Calculated properties

| Compound | Symmetry | Case | Functional | Remark | Result | experimental value |
|---|---|---|---|---|---|---|
| InBiO2Te | I4mm | - | GGA-PBE | - | formation energy -0.87 eV/atom | - |
| Hf2Ge | I4/mcm | +3% biaxial strain in the (100) plane | r²SCAN | - | volume 19.9 Å³/atom | - |
| MgSiSe3 | Cm | at 1.5 GPa | rVV10 | - | volume 24.1 Å³/atom | - |
| Ni6PtIrSi8 | Pm | -2.4% biaxial strain in the (001) plane | optB88-vdW | - | density of states within about 0.4 eV of the Fermi level 0.288 states/eV per atom | - |
| ordered Co2Si0.75Ge0.25 | Pm | -1% uniaxial strain along [010] | GGA-PBEsol | doubtful: the average over energy may be far from the value at the Fermi level itself, and can even change the other way | density of states within about 0.4 eV of the Fermi level 0.999 states/eV per atom | - |
| PbSi5N8 | R-3m | +1.5% biaxial strain in the (0001) plane | GGA-PBEsol | without LO-TO splitting | highest zone-center phonon 842 cm-1 | - |
| SnBa | Cmcm | - | TPSS | doubtful: it includes the strain energy of another functional's geometry | formation energy -0.75 eV/atom | - |
| Sr2Cs5As3 | I4/mmm | - | GGA-PBE | - | density 4.075 g/cm³; mean distance to the nearest neighbour 3.587 Å; lattice constant a 5.703 Å; lattice constant c 26.67 Å; mean distance from the Cs site to its first shell of neighbours 3.941 Å | - |
| Bi2Cd2AuAg | R3m | +1% biaxial strain in the (0001) plane | WC | - | density of states within about 0.2 eV of the Fermi level 0.362 states/eV per atom | - |
| Zr3SrBa2O9 | P4/mmm | - | rigid-ion Morse (force field) | - | bulk modulus 181 GPa | - |
| ScBN2 | P3m1 | at 5 GPa | TASK | doubtful | electron effective mass 0.85 m_e | - |
| alpha-LiH2N | - | -4.5% biaxial strain in the (110) plane | GGA-PBEsol | - | calculated smallest direct gap 3.651 eV | - |
| WMo3S3Se5 | P3m1 | +0.8% biaxial strain in the (0001) plane | GFN1-xTB (tight binding) | - | calculated smallest direct gap 0.797 eV | - |
| Ru3VZr2Si3 | Amm2 | +1.5% uniaxial strain along [001] | SevenNet-0 (machine-learned potential) | - | energy relative to the unstrained cell 1.492 meV/atom; uniaxial stress, positive in tension 2.067 GPa | - |
| SnMgF4 | Pmn2_1 | - | DFT-LDA | - | volume 12.0 Å³/atom | - |
| titanium dioxide | Fd-3m | - | HSE | - | calculated band gap 4.92 eV | TiO2 (TiO2(B)): band gap 3.0 eV (n-type) |
| Rh3V2Ge | P6_3/mmc | - | GGA-PBE | - | magnetic moment 0.00 μB/atom | - |
| zinc telluride | F-43m | +1.6% biaxial strain in the (001) plane | PBE+D3(BJ) | - | calculated smallest direct gap 1.166 eV | unstrained ZnTe (F-43m): band gap 2.39 eV (2 K) |
| Sn4CrLa | Pmma | - | GGA-PBE | - | lattice constant a 8.530 Å; lattice constant b 4.408 Å; lattice constant c 8.108 Å | - |
| SnZrS4 | - | 2D slab | GGA-PBE | - | calculated band gap 0.29 eV | - |
| Ga2In2NAs3 | Pm | - | MACE-MPA-0+D3(BJ) (machine-learned potential) | - | lowest optical phonon at the zone centre (negative if imaginary) 46.69 cm⁻¹ | - |
| ordered Ta0.5Nb0.5C | P4/mmm | - | RPBE | - | volume 11.4 Å³/atom | - |
| D019 Ti3Ga | P63/mmc | -1.5% biaxial strain in the (0001) plane | GGA-PBEsol | - | volume 15.4 Å³/atom | unstrained Ti3Ga (P63/mmc): volume 16.54 Å³/atom (diffraction) |
| AlGa2InO6 | R3 | - | PW91 | - | calculated smallest direct gap 2.396 eV | - |